Computed values

When MgZn2O3 (space group P3m1) (biaxially strained by -2% in the (0001) plane) is calculated with rigid-ion Morse (force field), the volume is 11.6 Å³/atom.

We ran PET-MAD-S 1.6 (machine-learned potential) on LiCuCl2 (space group P4/mmm) and found that its elastic constant C44 is 20.19 GPa.

When Ge6O (space group P-31m) is calculated with LDA, the calculated band gap is 0.00 eV.

We ran r2SCAN on NaZn2 (space group P6/mmm) (remark: doubtful) and found that its mean Fermi velocity is 9.154 10⁵ m/s.

When ZrGeO4 (space group P-4m2) is calculated with MACE-MPA-0 (machine-learned potential), the lowest optical phonon at the zone centre (negative if imaginary) is -69.02 cm⁻¹.

When CaCu3Ru4O12 (space group Im-3) is calculated with PBEsol, the magnetic moment is 0.00 μB/atom.

We ran vdW-DF-cx on MnGa2O4 (space group Fd-3m) (remark: doubtful) and found that its hole mass (harmonic mean over directions) is 3.667 m_e.

When GdNiSb (space group F-43m) is calculated with LAK, the magnetic moment is 2.33 μB/atom.

We ran PBE+U on CaEu2Al3Si3 (space group P63/mmc) and found that its magnetic moment is 1.59 μB/atom.

When ordered NiHf0.5Ti0.5O3 (space group R3) (biaxially strained by +0.8% in the (0001) plane) is calculated with PBEsol, the calculated band gap is 0.84 eV.

When WC-type NbN (space group P-6m2) is calculated with PBEsol, the volume is 10.7 Å³/atom. When NbN (P-6m2) is measured, the volume is 10.44 Å³/atom (diffraction).

We ran PBEsol on TaVO5 (space group P2/m) (biaxially strained by +2% in the (001) plane) and found that its longest distance from O to its first shell of neighbours is 1.961 Å and its strain normal to the (001) plane is -0.769 %.

When FeNiZnPb (space group P4mm) is calculated with PBEsol, the magnetic moment is 0.65 μB/atom.

When CoAl (space group P63/mmc) is calculated with WC, the density of states within about 0.2 eV of the Fermi level is 0.837 states/eV per atom, the spin polarisation near the Fermi level is -14.09 % and the largest spin moment on one atom is 0.515 μB.

When RuSe2 (space group Pnnm) (-0.8% uniaxial strain along [010]) is calculated with PBEsol, the lattice constant a is 4.855 Å, the lattice constant b is 5.890 Å, the lattice constant c is 3.753 Å, the density is 8.015 g/cm³, the mean distance to the nearest neighbour is 2.429 Å and the shortest distance from Ru to its first shell of neighbours is 2.429 Å. In experiments on unstrained RuSe2 (pyrite, Pa-3), the density is 8.25 g/cm³.

We ran PBE on Ta3W2C5 (space group I4/mmm) (at a pressure of 6 GPa) and found that its lattice constant a is 3.119 Å, its lattice constant c is 22.11 Å, its density is 14.98 g/cm³, its mean distance to the nearest neighbour is 2.196 Å, its shortest distance from Ta to its first shell of neighbours is 2.185 Å and its longest distance from Ta to its first shell of neighbours is 2.245 Å.

We ran MACE-MPA-0 (machine-learned potential) on GeSiN2O (space group Cc) and found that its volume is 13.2 Å³/atom.

When Rb12IClBr10 (space group C2/m) (at a pressure of 1.5 GPa) is calculated with CHGNet 0.3.0+D3(BJ) (machine-learned potential), the volume is 32.9 Å³/atom.

We ran PBE on Co3TlN (space group Pm-3m) (↑↓↑↓ spin stacking of (111) planes) and found that its density is 11.29 g/cm³ and its mean distance to the nearest neighbour is 2.096 Å.

When BiNb2SbS4 (space group P-3m1) is calculated with PET-OMat-S (machine-learned potential), the volume is 21.6 Å³/atom.

When Ho5Co2Hg2In2 (space group Pbam) is calculated with PBE, the lattice constant a is 7.859 Å, the lattice constant b is 17.83 Å and the lattice constant c is 3.572 Å.

We ran PBEsol on ordered Ga0.5Al0.5N (space group P3m1) and found that its calculated smallest direct gap is 2.511 eV.

When L10 NiFe (space group P4/mmm) (-0.75% uniaxial strain along [001]) is calculated with r2SCAN, the magnetic moment is 1.78 μB/atom. As measured, unstrained NiFe (alloy, Fm-3m) has a saturation moment per atom of 1.64 μB (magnetic induction).

We ran HSE06@PBE on ordered Mg0.25Cd0.5Zn0.25O (space group P3m1) and found that its calculated smallest direct gap is 1.816 eV.